Calculated properties

Crystal; Space group; System; Theory; Volume per atom [Å3/atom]; experiment
Ag2InSn; P4/mmm; -; PET-OMat-S (machine-learned potential); 22; -
4H-Ge; P63/mmc; -; WC; 23; Ge (Fd-3m): volume = 22.63 Å³/atom (diffraction)
Ti₂PbSrO₆; #123; (001) biaxial strain, ε = -1%; MACE-MPA-0 (machine-learned potential); 12; -
body-centered cubic elemental sodium; -; -; AM05; 37; volume = 37.98 Å³/atom (78 K, diffraction)
AgNiY₂Mg; #65; (100) biaxial strain, ε = +3%; PET-OMat-S (machine-learned potential); 23; -
WTaTiN₃; #6; at 1.5 gigapascals; rev-vdW-DF2; 10; -
Sn3Si3P8; P-6; at 2 GPa; GGA-PBEsol; 24; -
WTaC₂; #123; -; PET-OMAD-S (machine-learned potential); 11; -